(001) Pt3Si surface (P4/nmm, No. 129) by r2SCAN (remark: on the second side of (001), O next to Si, H to Pt) -> energy of H2O's fragments side by side in r2SCAN -1.93 eV
2H-silver aluminate by r2SCAN -> hole mass in the heaviest direction 2.61 mₑ, holes' distance to the next band at their edge 0.31 eV, holes' least distance to the next band, among the states near their edge 0.00 eV, distance from the holes' edge to the other spin's 0.00 eV
NiFeTh3N5 (C2/m) by r2SCAN+rVV10 -> energy of formation -1.4 eV/atom
YOF (yttrium oxyfluoride) (Pnma, No. 62) by r2SCAN -> energy of formation -4.2 eV/atom; vs measured: YOF (R-3m): formation enthalpy = -1235 kJ/mol (powder, 298 K, oxide melt drop solution calorimetry)
Sr23SiO24 (Cm, No. 8) by HSE06 -> calculated band gap 2.1 eV
Zn8(NH2)3(OH)2F11 (Pm, No. 6) by HSE06 -> volume 11 Å³/atom
tetragonal cesium azide (I4/mcm, No. 140) by r2SCAN -> shear modulus 6 GPa, Young's modulus 17 GPa
NiCu2Be3 (P-3m1, No. 164) by r2SCAN -> energy of formation -0.2 eV/atom
Sc2ZrC2Bi2 (R-3m, No. 166) by r2SCAN+D4 -> barrier to sliding 0.62 meV/Å², barrier to sliding, at the harder gap if there are two 0.62 meV/Å²
(001) Ti2AlGe3 surface (Amm2, No. 38), slab: large by RPBE -> adsorption energy of H by RPBE 0.39 eV, adsorption energy of N by RPBE 0.14 eV, adsorption energy of H less that of N by RPBE 0.25 eV
Re2Pt2N (P63/mmc) by r2SCAN -> energy of formation 0.1 eV/atom
Ta4VW2SnS2 (P4/mmm) by r2SCAN -> bulk modulus 114 GPa
Na2La2Th5 (P-3m1, No. 164) by r2SCAN+rVV10 (remark: the magnetic order is undecided) -> largest atomic moment 0.12 μB, magnetisation 0.01 T, size of the spin polarisation at Fermi level 0.00 %
(11-21) ordered BeTe0.25Se0.75 surface (P3m1, No. 156) by r2SCAN+rVV10 (remark: may be polar) -> surface energy 0.6 J/m2
Hg8Cd7PdO16 (P21/c), (021) surface by r2SCAN (remark: may be polar) -> surface energy 0.4 J/m2
(210) KNa2SbSe3 surface (P213, No. 198) by r2SCAN+rVV10 -> surface energy 0.4 J/m2